When Sc8ZrN6 [R-3] is calculated with DFT (PBEsol), the lowest optical phonon frequency at Γ (imaginary shown as negative) is 157.7 cm-1.
We ran rSCAN on orthorhombic chromium diarsenide (CrAs2) [Pnnm] (remark: not the ground state; doubtful: it includes the strain energy of another functional's geometry) and found that its formation energy from the elements is -0.23 eV per atom.
We ran HSE06 hybrid DFT on trigonal AgScPt2Ga2 [P-3m1] and found that its computed energy band gap is 0.00 eV.
We ran DFT (PBEsol) on orthorhombic Pt5Al7 [Amm2] and found that its average volume per atom is 14.9 Å^3/atom.
We ran PET-MAD-S 1.6+D3(BJ) (machine-learned potential) on tetragonal CaMgSi2P4 [I-4] and found that its average volume per atom is 21.0 Å^3/atom.
We ran HSE06 hybrid DFT on tetragonal Rb2MgH4 [I4/mmm] and found that its conduction-band effective mass is 0.43 mₑ.
We ran PET-OMat-S (machine-learned potential) on orthorhombic Fe14CoIn [Cmmm] (remark: without LO-TO splitting) and found that its highest optical phonon frequency at Γ is 354 cm-1.
When tetragonal TiRu2Pt [P4/mmm] is calculated with r2SCAN-L (remark: doubtful: it includes the strain energy of another functional's geometry), the formation energy from the elements is -0.46 eV per atom.
We ran GFN1-xTB (tight binding) on rhombohedral Nb7Ni [R-3m] (under uniaxial strain of -1% in the [11-20] direction) and found that its strain energy per atom is 0.429 meV per atom and its σ (uniaxial, tension positive) is -0.871 GPa.
We ran r2SCAN meta-GGA on orthorhombic Ag5Cu3 [Amm2] (under uniaxial strain of +1.6% in the [010] direction) and found that its lattice parameter a is 2.868 Å, its b lattice parameter is 5.865 Å, its unit-cell parameter c is 14.47 Å, its crystallographic density D_x is 9.961 g cm⁻³, its mean nearest-neighbour distance is 2.622 Å and its smallest first-neighbour distance of silver is 2.645 Å.
We ran HSE06+D3 on C5H12O4 [I-4] (at 2 GPa) and found that its lattice parameter a is 5.944 Å, its unit-cell parameter c is 8.031 Å, its crystallographic density D_x is 1.594 g cm⁻³, its mean nearest-neighbour distance is 1.071 Å, its smallest first-neighbour distance of oxygen is 0.986 Å and its largest O–ligand distance in the first coordination shell is 0.986 Å. In the lab, C5H12O4 (I-4) at ambient pressure shows a = 6.087, c = 8.496 Å (15 K, diffraction).
When chalcopyrite-type CuPN2 is calculated with HSE06 hybrid DFT, the lattice parameter a is 4.483 Å, the unit-cell parameter c is 7.622 Å, the crystallographic density D_x is 5.313 g cm⁻³, the mean nearest-neighbour distance is 1.757 Å, the smallest first-neighbour distance of nitrogen is 1.637 Å and the largest N–ligand distance in the first coordination shell is 1.637 Å. Measurements on it find a = 4.503, c = 7.616 Å (powder X-ray diffraction).
When tetragonal WPd6Ga [P4/mmm] (-2% equibiaxial strain in (100)) is calculated with MACE-MPA-0 (machine-learned potential), the strain energy per atom is 10.15 meV per atom and the mean in-plane stress σ_∥ (positive = tensile) is -5.581 GPa.
We ran optB88-vdW on tetragonal CaMgSb [I4/mmm] (remark: doubtful: it includes the strain energy of another functional's geometry) and found that its formation energy from the elements is -0.82 eV per atom.
We ran r2SCAN meta-GGA on monoclinic Hf3CdHg2Ga6 [C2/m] (external pressure of 9 GPa) and found that its mean density of states in a window of roughly ±0.4 eV centred on E_F is 0.276 states/eV per atom.
When CaRuFeP2 [I-4m2] is calculated with PET-OMat-S (machine-learned potential) (remark: without LO-TO splitting), the highest optical phonon frequency at Γ is 408 cm-1.
When LaPdPb2 [Cmcm] is calculated with HSE06 hybrid DFT, the average volume per atom is 27.1 Å^3/atom.
We ran rev-vdW-DF2 on InAl3Se4 [P63mc] and found that its strong-absorption onset (α = 10 μm⁻¹) is 2.637 eV, its power reflection coefficient at 589 nm is 28.16 %, its n(589 nm) is 3.258, its k at 589 nm is 0.092, its n(193 nm) is 1.648 and its k at 193 nm is 2.236.
We ran rMS-RPBEl on orthorhombic MnFe2Pd2Ni7 [Pmm2] and found that its magnetic moment is 1.28 μB per atom.
We ran optB88-vdW on cubic Y4Po3Te [Pm-3m] and found that its average volume per atom is 31.1 Å^3/atom.
We ran LAK on Ti4NiGaN2 [P-6m2] (-1.5% uniaxial strain along [1-100], other dimensions held) and found that its computed energy band gap is 0.00 eV.
When trigonal Nb2Sn3S2Se8 [P3m1] is calculated with PBEsol+DMFT, the largest screened d-shell local moment in the paramagnetic phase is 0.318 Bohr magnetons, the largest equal-time local magnetic moment of any d shell is 1.719 Bohr magnetons and the QP mass enhancement is 1.210.
We ran r2SCAN meta-GGA on Mn4C2PSe [P-6m2] and found that its computed energy band gap is 0.00 eV.
When Ag2SnP2 [P-3m1] is calculated with AM05 (remark: doubtful: it includes the strain energy of another functional's geometry), the formation energy from the elements is 0.12 eV per atom.